Calculated properties

formula  symmetry  system  functional  remark  result  experiment
SrSn3S4  Pm  -  r2SCAN+rVV10 and r2SCAN  signs depend on the cell's orientation  piezoelectric matrix element d31 (strain-charge form) -6.6 pC/N; piezoelectric matrix element d32 (strain-charge form) 4.2 pC/N; piezoelectric matrix element d33 (strain-charge form) -4.5 pC/N; piezoelectric matrix element d35 (strain-charge form) 16.1 pC/N  -
BaAgP  P63/mmc, hexagonal  negative charge carriers (e⁻)  r2SCAN with spin–orbit coupling  The undoped crystal's own electrons and holes change the coefficient by 10 μV/K or more up to 10¹⁹ per cm³ at 600 K and up to 10²⁰ at 900 K, and the second set's often at heavier doping and lower temperature too. Those values, of which some even have their sign reversed, hang on the gap, and on giving electrons and holes the same relaxation time. r2SCAN usually makes a gap too narrow. HSE06 gives these bands a gap of 0.74 eV  Seebeck coefficient (1e+18 cm⁻³ doping, 900 K) 90 uV/K; Seebeck coefficient (1e+19 cm⁻³ doping, 900 K) -110 uV/K; Seebeck coefficient (1e+20 cm⁻³ doping, 900 K) -306 uV/K; Seebeck coefficient (1e+21 cm⁻³ doping, 900 K) -156 uV/K  -
Li2BaBe4O6  P4/ncc  -  r2SCAN meta-GGA  -  298 K rms displacement ⟨u_c²⟩^(1/2) of oxygen atoms 0.072 Å; 298 K rms displacement ⟨u_⊥c²⟩^(1/2) of oxygen atoms 0.075 Å  -
Cs2S  Pnma, orthorhombic  at 300 K  r2SCAN+rVV10  -  lattice contribution to the thermal conductivity parallel to a 0.45 W m⁻¹ K⁻¹; lattice contribution to the b-axis thermal conductivity 0.54 W m⁻¹ K⁻¹; lattice part of the thermal conductivity along c 0.56 W m⁻¹ K⁻¹  -
Ga2VO4  Imma, orthorhombic  -  r2SCAN+U  -  √⟨u²⟩ per Cartesian component for Ga at 298 K 0.061 Å; √⟨u²⟩ per Cartesian component for V at 298 K 0.060 Å; √⟨u²⟩ per Cartesian component for O at 298 K 0.068 Å  -
Cu5O2(PO4)2  P-1  -  r2SCAN meta-GGA  -  phonon cut-off frequency ν_max 1171 cm^-1; ωLO,max at Γ 1171 cm^-1; phonon band centre 426 cm^-1; Debye temp. (from avg. phonon frequency) 818 K; widest phononic band gap 226 cm^-1; vibrational energy at 0 K 79.3 meV per atom  -
MgAlCrS4  Imma, orthorhombic  -  r2SCAN meta-GGA  -  V/N 18.8 Å^3/atom  -
Sr3Fe2O5Cl2  I4/mmm, tetragonal  -  r2SCAN+U and HSE06  -  optical permittivity ε_opt 4.08; ε_ion 14.3; RI 2.02; optical birefringence 0.106; sub-bandgap reflectance 0.114; electronic part of the polarisability (αel) 22.6 Å³ per formula unit  -
defect chalcopyrite HgGa2S4  I-4  -  r2SCAN meta-GGA  -  mean vibrational wavenumber of the Hg sublattice 59 cm^-1; mean vibrational wavenumber of the Ga sublattice 181 cm^-1; mean vibrational wavenumber of the S sublattice 259 cm^-1  -
Zr2NiP2  P63/mmc, hexagonal  -  r2SCAN meta-GGA  -  energy of the highest-frequency phonon mode 55 meV  -
La2Cu2O2SeS  P4mm, tetragonal  -  r2SCAN meta-GGA  -  elastic stiffness C11 176 GPa; elastic stiffness C12 47.5 GPa; elastic stiffness C13 58.9 GPa; elastic stiffness C33 108 GPa; elastic stiffness C44 32.5 GPa; elastic stiffness C66 44.1 GPa  -
BaGe3  P63/mmc, hexagonal  -  r2SCAN meta-GGA  -  298 K rms displacement ⟨u_c²⟩^(1/2) of barium atoms 0.136 Å; 298 K rms displacement ⟨u_⊥c²⟩^(1/2) of barium atoms 0.101 Å; 298 K rms displacement ⟨u_c²⟩^(1/2) of germanium atoms 0.140 Å; 298 K rms displacement ⟨u_⊥c²⟩^(1/2) of germanium atoms 0.105 Å  -
SiSe  Cmc21, orthorhombic  negative charge carriers (e⁻)  HSE06 with spin–orbit coupling  -  highest power factor normalised by the relaxation time at 300 K 6.4 ×10¹⁰ W/(m K² s); highest power factor normalised by the relaxation time at 600 K 17 ×10¹⁰ W/(m K² s); highest power factor normalised by the relaxation time at 900 K 33 ×10¹⁰ W/(m K² s)  -
wurtzite InSb  P63mc, hexagonal  -  HSE06 with spin–orbit coupling  -  intrinsic Seebeck coefficient at 300 K -193 uV/K; intrinsic Seebeck coefficient at 600 K -130 uV/K; intrinsic Seebeck coefficient at 900 K -115 uV/K  -
Ca3ZnO4  P4/mmm  electrons  HSE06 with spin–orbit coupling  -  Seebeck coefficient (1e+18 cm⁻³ doping, 900 K) -520 uV/K; Seebeck coefficient (1e+19 cm⁻³ doping, 900 K) -324 uV/K; Seebeck coefficient (1e+20 cm⁻³ doping, 900 K) -145 uV/K  -
SrSm2Al2O7  I4/mmm, tetragonal  -  r2SCAN meta-GGA  -  static k value 19.1  SrSm2Al2O7 (alloy, I4/mmm): static permittivity 21.3 (microwave dielectric measurement)